## half-Heusler TiPtGe(110) slab in No. 216, 4.2 Å thick film
LDA results
E_vac − E_VBM: 4.51 eV

## hafnium(IV) silicate(110) slab in No. 141, 4.7 Å thick film
r2SCAN results
E_vac − E_VBM: 8.16 eV

## strontium lanthanum gallate(100) slab in No. 107, 3.8 Å thick film
PBE results
E_vac − E_VBM: 4.37 eV

## t-lanthanum orthoniobate(001) slab, 11.7 Å thick film
r2SCAN results
E_vac − E_VBM: 7.20 eV

## rutile TiO2 in P42/mnm, (110) surface, 13.0 Å film
PBEsol results
E_vac − E_VBM: 7.42 eV
expt.: ionisation energy 7.67 eV (single crystal, (110) face, UPS work function plus XPS valence-band edge)

## yttrium monoaluminate(100) slab in No. 62, 10.7 Å thick film
PBEsol results
E_vac − E_VBM: 6.34 eV

## alpha-cristobalite-like CO2 in P41212, (100) surface, 10.2 Å film
PBE results
E_vac − E_VBM: 9.34 eV

## scandium(III) nitride, film with its surfaces parallel to the (001) planes, thickness of about 11 Å, with substitution of the outermost Sc by In
HSE06 results
E_vac − E_VBM: 4.40 eV

## 1T-hafnium(IV) sulfide, ultrathin sheet, 1 ML
rev-vdW-DF2 results
E_vac − E_VBM: 6.64 eV

## Pb2SSe(110) slab in No. 99, 18.4 Å thick film
r2SCAN results
E_vac − E_VBM: 4.63 eV

## MgSiO3 in C2/m, (001) surface, 11.1 Å film
PBE+D3(BJ) results
E_vac − E_VBM: 6.19 eV

## titanium orthosilicate(010) slab in No. 65, 6.2 Å thick film
PBE results
E_vac − E_VBM: 7.81 eV

## SiGe2N4(010) slab in No. 11, 4.5 Å thick film
LDA results
E_vac − E_VBM: 6.27 eV

## SrBiS2F in No. 129, ultrathin sheet, 1 ML
r2SCAN+D3(BJ) results
E_vac − E_VBM: 5.27 eV

## LiCuCl2(11-20) slab in No. 156, 5.8 Å thick film
PBE+D3 results
E_vac − E_VBM: 5.32 eV

## BiSbSeTe2 in P2/m, sheet, 1 layer
r2SCAN+D3(BJ) results
E_vac − E_VBM: 5.29 eV